Task: estimate the PBE result for 2H-ScCuO2 (+0.8% biaxial strain in the (0001) plane) (remark: without LO-TO splitting).
Answer: ω_max(Γ) 709 cm-1

Task: estimate the PBEsol result for tetragonal KCo2SbAs in I4mm (-0.75% uniaxial strain along [001]).
Answer: average lateral strain 0.164 %

Task: estimate the HSE06@PBE result for NaHSO4 in P21/c (+2.4% shear strain between [100] and [010]).
Answer: theoretical energy gap 7.78 eV

Task: estimate the revPBE result for orthorhombic ZrVW in Imma.
Answer: theoretical energy gap 0.00 eV

Q: What does PBEsol give for orthorhombic TaTi3Si4 in Pmmm (+1.5% biaxial strain in the (001) plane)?
A: The theoretical energy gap is 0.00 eV.

Q: What does LDA give for Ge2Ga2Te5 in P-3m1?
A: The volume is 25.9 A^3/atom.

Q: What does HSEsol give for a 2D sheet of tungsten sulfoselenide?
A: The theoretical direct gap Eg,dir is 2.379 eV.

Experimentally, unstrained CuI (F-43m) has a volume of 29.08 Å³/atom (diffraction).
Q: What does LDA give for tetragonal copper(I) iodide (-1% uniaxial strain along [110])?
A: The volume is 24.5 A^3/atom.